{"compound": "Mn1 O2 Sr2 Te2 Zn1", "space_group": "Cm, monoclinic", "method": "DFT (PBEsol)", "magnetic moment [μB per atom]": 0.00}
{"compound": "Al2 In1 Mn1", "space_group": "I4/mmm, tetragonal", "method": "PET-OMat-S (machine-learned potential)", "isotropic shear modulus μ (Hill approximation) [GPa]": 32.81, "Hill-averaged Young's modulus [GPa]": 88.47, "C11 [GPa]": 137.7, "C12 [GPa]": 96.54, "C13 [GPa]": 56.47, "C33 [GPa]": 180.3}
{"compound": "Sc1 Sr1 Te4 Y1", "space_group": "P2/m, monoclinic", "method": "HSE06 hybrid DFT", "conduction-band effective mass [mₑ]": 0.38}
{"compound": "F6 Ga1 Tl1", "space_group": "R-3, rhombohedral", "method": "DD-RSH-CAM", "computed direct band gap [eV]": 8.394}
{"compound": "HfTa2Pt2S10", "space_group": "C2/m", "system": "+1.5% biaxial strain in the (100) plane", "method": "HSE06+D3(BJ)", "near-Fermi-level density of states (DOS, window half-width ≈ 0.4 eV) [states/eV per atom]": 0.238, "energy relative to the unstrained structure [meV atom⁻¹]": 4.326, "average in-plane normal stress (+ tensile, − compressive) [GPa]": 2.385}
{"compound": "SrCa4CdSe6", "space_group": "C2/m", "method": "optB88-vdW", "remark": "doubtful: it includes the strain energy of another functional's geometry", "formation energy referenced to the C2/m phases of SrCa5Se6 and SrCd5Se6 [meV atom⁻¹]": 15.27}
{"compound": "HZO", "space_group": "P-4m2, tetragonal", "method": "r2SCAN meta-GGA", "remark": "doubtful: two programs disagree under PBEsol", "isotropic average of the lattice thermal conductivity tensor at 300 K [W/(m K)]": 3.729, "300 K lattice thermal conductivity (LTC) transverse to the c axis [W/(m K)]": 4.046, "κ_ph ∥ c at 300 K [W/(m K)]": 3.097, "orientation-averaged phonon thermal conductivity at 300 K for isotopically pure material [W/(m K)]": 3.734}
{"compound": "rock-salt strontium oxide", "space_group": "Fm-3m, cubic", "method": "revTPSS", "average volume per atom [Å^3/atom]": 17.4, "experiment": "volume 17.19 Å³/atom (298 K, diffraction)"}
{"compound": "Ag2 Ge1 S1 Se2", "space_group": "Imm2, orthorhombic", "method": "r2SCAN meta-GGA", "ΔE_f [eV per atom]": -0.22}
{"compound": "Hf2 Se4 Ta1 Te2", "space_group": "P3m1, trigonal", "method": "r²SCAN+D3(BJ)", "average volume per atom [Å^3/atom]": 25.8}
{"compound": "Co1 Fe1 Ge4 Mn2 Y2", "space_group": "C222, orthorhombic", "method": "r2SCAN meta-GGA", "lowest zone-center optical phonon frequency (negative if imaginary) [cm^-1]": 73.97}
{"compound": "Ca1 Li2 Rb2 Se4 Zn1", "space_group": "C222, orthorhombic", "method": "MACE-MPA-0+D3(BJ) (machine-learned potential)", "average volume per atom [Å^3/atom]": 26.6}
{"compound": "In3 Mg1 Sr1", "space_group": "I-4m2, tetragonal", "method": "PET-MAD-S 1.6 (machine-learned potential)", "average volume per atom [Å^3/atom]": 27.8}
{"compound": "Cu1 Ni1 Zr4", "space_group": "Cmmm, orthorhombic", "method": "DFT (PBEsol)", "θ_D^el [K]": 319.4}
{"compound": "ThNF", "space_group": "R-3m", "method": "PBEsol+SOC", "computed direct band gap [eV]": 2.111, "experiment": "band gap 3.0 eV (approximate experimental value)"}
{"compound": "Al1 In3 La3 Mg2 Y3", "space_group": "Imm2, orthorhombic", "method": "TM", "remark": "doubtful: it includes the strain energy of another functional's geometry", "ΔE_f [eV per atom]": -0.42}